Simulation summary

crystal	symmetry	system	experiment	method	remark	result
AuNiAg2	#123	-	-	LDA	-	mean Fermi velocity 4.854 10⁵ m/s
CuFeTa2	#123	same cell size and shape as Hf2FeCu	-	AM05	doubtful	mean Fermi velocity 2.600 10⁵ m/s
BiIn2Ca	#123	-	-	AM05	doubtful	mean Fermi velocity 7.544 10⁵ m/s
SnTi3	#221	-	-	OFR2	doubtful	mean Fermi velocity 1.849 10⁵ m/s
AlPbZnZr	#47	-0.8% (001) biaxial strain	-	GGA-PBEsol	doubtful	mean Fermi velocity 5.791 10⁵ m/s
TiMoRu2	P4/mmm	-0.8% biaxial strain in the (100) plane	-	GGA-PBEsol	-	mean Fermi velocity 4.282 10⁵ m/s; energy relative to the unstrained cell 2.837 meV/atom; mean in-plane stress, positive in tension -3.790 GPa
InBi2	P6/mmm	+0.8% uniaxial strain along [1-100]	-	rev-vdW-DF2	doubtful	mean Fermi velocity 10.17 10⁵ m/s
InCuAg2	#156	under 4 GPa	-	r²SCAN	-	mean Fermi velocity 11.27 10⁵ m/s
InAgSeTe	#160	-2.4% (0001) biaxial strain	-	WC	doubtful	mean Fermi velocity 3.256 10⁵ m/s
BaGe2	P6/mmm	-	-	r²SCAN	doubtful	mean Fermi velocity 5.304 10⁵ m/s
SnCuAg2	#156	-	-	GGA-PBEsol	doubtful	mean Fermi velocity 9.272 10⁵ m/s
CdSe	#225	-	-	r²SCAN	-	mean Fermi velocity 3.139 10⁵ m/s
RuPd3	Pm-3m	on the lattice of FePd3	-	LDA	doubtful	mean Fermi velocity 3.271 10⁵ m/s
ordered PbTe0.5Se0.5	#123	-	-	GGA-PBEsol	doubtful	mean Fermi velocity 4.268 10⁵ m/s
VRh3	Pm-3m	+0.8% biaxial strain in the (001) plane	-	PBEsol+SOC	-	mean Fermi velocity 4.639 10⁵ m/s
RhTi	#123	-	-	LDA	-	mean Fermi velocity 3.578 10⁵ m/s
TbPdC2	Amm2	-	-	GGA-PBEsol	-	mean Fermi velocity 0.690 10⁵ m/s; spin polarisation near the Fermi level -88.78 %; largest spin moment on one atom 5.740 μB
Cu3Au-type Pt3Ti	-	under uniaxial strain of +0.5% in the [001] direction	-	HSE	-	mean Fermi velocity 3.554 10⁵ m/s; energy relative to the unstrained cell 0.246 meV/atom; uniaxial stress, positive in tension 1.139 GPa
CdPbTe2	#38	-	-	LDA	doubtful	mean Fermi velocity 3.387 10⁵ m/s
AgCoLa2	#123	-	-	GGA-PBEsol	doubtful	mean Fermi velocity 3.673 10⁵ m/s
Ga2Pb	#139	-	-	BEEF-vdW	doubtful	mean Fermi velocity 11.60 10⁵ m/s
Pd3V	#221	-1% (001) biaxial strain	-	GGA-PBEsol	doubtful	mean Fermi velocity 2.130 10⁵ m/s
SnNiAu2	#123	-	-	TM	doubtful	mean Fermi velocity 5.981 10⁵ m/s
AuIr3	#139	same cell size and shape as Ir3Rh	-	r²SCAN	doubtful	mean Fermi velocity 4.299 10⁵ m/s
AlCuRh2	#10	same cell size and shape as Ni2CuAl	-	LDA	doubtful	mean Fermi velocity 4.836 10⁵ m/s
TaN	P63/mmc	-	-	r²SCAN	doubtful	mean Fermi velocity 3.921 10⁵ m/s
SnCu2Sb	#187	-	-	AM05	doubtful	mean Fermi velocity 8.533 10⁵ m/s
Si	#139	-	-	rVV10	doubtful	mean Fermi velocity 17.16 10⁵ m/s
RhMnHf2	#123	-	-	GGA-PBEsol	doubtful	mean Fermi velocity 3.925 10⁵ m/s
InCuPd2	#123	+1% (110) biaxial strain	-	WC	doubtful	mean Fermi velocity 5.805 10⁵ m/s
FeCo2Si	#225	under +5.4% shear between [001] and [110]	unstrained FeCo2Si (L2_1 full Heusler, Fm-3m): ordered moment 2.6 μB (for Fe, 300 K, XMCD at L2)	LDA	-	mean Fermi velocity 1.976 10⁵ m/s; spin polarisation near the Fermi level -69.97 %; largest spin moment on one atom 2.673 μB
WScB2	#38	same cell size and shape as TiWB2	-	r²SCAN	doubtful	mean Fermi velocity 5.471 10⁵ m/s